Simulation summary

[PBEsol] Eu2CdBi2 (space group Cmc21): V/N = 31.1 Å3/atom
[PBEsol] Sr2IrBiO6 (space group No. 2) (remark: not the ground state): V/N = 14.1 Å3/atom
[r2SCAN+D3(BJ)] SbScS2Te (space group No. 8): V/N = 25.9 Å3/atom
[PBEsol] ZnFeP2O7 (space group No. 1): V/N = 11.2 Å3/atom
[PBEsol] ZrGa2 (space group No. 63): V/N = 17.9 Å3/atom; vs measured: ZrGa2 (Cmmm): volume 17.69 Å³/atom (diffraction)
[TM] MgPtP (space group No. 187): V/N = 16.4 Å3/atom
[PBEsol] GdGaO3 (space group No. 12): V/N = 12.6 Å3/atom
[r2SCAN+D3(BJ)] TaPt2SSe5 (space group No. 156), at 3 GPa: V/N = 19.9 Å3/atom
[r²SCAN] YSc2InN4 (space group No. 65): V/N = 12.6 Å3/atom
[GAM] TaCoAl (space group No. 74): V/N = 13.8 Å3/atom
[r²SCAN] Sn2Ge3C5Si2 (space group No. 1): V/N = 14.6 Å3/atom
[SevenNet-l3i5 (machine-learned potential)] CuSnCl6 (space group No. 148): V/N = 23.4 Å3/atom
[N12] FrRbK2OI2 (space group No. 107): V/N = 40.6 Å3/atom
[PET-OMat-S+D3(BJ) (machine-learned potential)] rutile SnO2 (space group No. 136), +0.75% biaxial strain in the (100) plane: V/N = 12.5 Å3/atom; vs measured: unstrained SnO2 (P42/mnm): volume 11.92 Å³/atom (diffraction)
[r²SCAN] YSc5N4 (space group No. 12): V/N = 14.9 Å3/atom
[PBEsol+U] Ti6O (space group No. 65): V/N = 15.4 Å3/atom; vs measured: Ti6O (P-31m): volume 15.43 Å³/atom (diffraction)